ordered Ta0.5Nb0.5N [P-6m2] (ε_biax = -2.4% in the (0001) plane) was studied in MACE-MPA-0 (machine-learned potential), where its atomic volume equals 10.5 Å³ per atom. Within MACE-MPA-0+D3(BJ) (machine-learned potential), ordered Ga0.5Al0.5P [P3m1] (constrained to the GaAlAs2 lattice) is found to have a Voigt–Reuss–Hill shear modulus of 42.64 GPa, an E_Hill of 102.5 GPa, an elastic stiffness constant C11 of 116.0 GPa, an elastic stiffness constant C12 of 32.03 GPa, an elastic stiffness constant C13 of 21.08 GPa and an elastic stiffness constant C33 of 136.2 GPa. TaWN2 [Imm2] was studied in PET-OMAD-S (machine-learned potential), where its ΔHf equals -0.87 eV/atom. Li2Mn3SbO8 [P31c] was studied in r2SCAN, where its total magnetic moment per atom equals 0.86 Bohr magnetons per atom. Pd3Au3Sn2 [R-3m] was studied in LDA, where its calculated electronic band gap equals 0.00 eV. Within PBE+U, Sr6Cr2Rh3O15 [R32] is found to have an atomic volume of 14.0 Å³ per atom. Within PBE, AuAg3In3Ga [Amm2] (ε_biax = -2% in the (010) plane) is found to have an atomic volume of 20.4 Å³ per atom. Nb3Mo3Co7 [R3m] (-2% [0001] uniaxial strain) was studied in PBEsol, where its DOS near EF (about ±0.4 eV) equals 1.141 states/eV per atom. Sn5SiGe6 [P3m1] (ε_biax = -3% in the (11-20) plane) was studied in LDA (remark: doubtful), where its E(ε) − E(0) equals 19.23 meV atom⁻¹. Hf5GaSn3 [P63/mcm] was studied in rev-vdW-DF2, where its DOS near EF (about ±0.4 eV) equals 0.545 states/eV per atom. Ba3SrZr2Sn2O12 [I4mm] was studied in SevenNet-0 (machine-learned potential), where its ΔHf equals -2.75 eV/atom. ZrWN [P4/nmm] was studied in WC, where its atomic volume equals 14.3 Å³ per atom. LiGaGe [P63mc] (ε_biax = -2% in the (0001) plane) was studied in PBE+D3(BJ) (remark: doubtful), where its DOS near EF (about ±0.2 eV) equals 0.058 states/eV per atom. Experimentally, WN2 (hexagonal) has a density of 7700 kg/m³. Within PBE, WN2 [P63/mmc] is found to have an a-axis length of 2.931 Å, a unit cell dimension c of 7.794 Å, a volumetric mass density of 12.13 g/cm³ and a nearest-neighbor distance averaged over all atoms of 1.640 Å. Zr2CN [C2/m] (+2.4% biaxial strain in the (001) plane) was studied in AM05, where its DOS near EF (about ±0.2 eV) equals 0.267 states/eV per atom, its E(ε) − E(0) equals 23.42 meV atom⁻¹ and its average in-plane stress (tensile positive) equals 12.14 GPa. PbWS2Se2 [P2/m] (+0.8% uniaxial strain along [001]) was studied in rev-vdW-DF2, where its atomic volume equals 23.0 Å³ per atom. Within PBE, Ba2ZnN2 [I4/mmm] (remark: doubtful: it includes the strain energy of another functional's geometry) is found to have a ΔHf of -0.43 eV/atom. ZnCr2O2Se2 [Cm] (non-spin-polarized) was studied in PBE0 (remark: doubtful: the step to a band edge, which was taken from another method's bands, may not hold here), where its calculated electronic band gap equals 1.08 eV. NbV2O6 [P-3m1] was studied in PBE (remark: doubtful: the average over energy may be far from the value at the Fermi level itself, and can even change the other way), where its DOS near EF (about ±0.2 eV) equals 0.572 states/eV per atom. Within PET-MAD-S 1.6 (machine-learned potential), In2GaAlSb4 [Pmm2] (-1.5% [010] uniaxial strain) is found to have an E(ε) − E(0) of 1.411 meV atom⁻¹ and a uniaxial stress σ (positive in tension) of -0.928 GPa. In experiments on S (Fddd), the volume is 26.15 Å³/atom (293 K, diffraction). S [P3121] was studied in PBE+D3(BJ) (remark: doubtful), where its atomic volume equals 23.8 Å³ per atom. Within PBEsol, Hf2SnSiO8 [P-1] (ε_biax = +0.5% in the (010) plane) is found to have an a-axis length of 4.715 Å, a cell length b of 5.497 Å, a unit cell dimension c of 5.569 Å, a volumetric mass density of 7.842 g/cm³, a nearest-neighbor distance averaged over all atoms of 1.911 Å and a shortest O–X distance (X in the first shell) of 1.811 Å. IrNiGeSi [Pm] was studied in rev-vdW-DF2, where its DOS near EF (about ±0.2 eV) equals 0.355 states/eV per atom. Ga3B3N5P [P-6m2] was studied in HSE06@PBE, where its calculated electronic band gap equals 0.53 eV.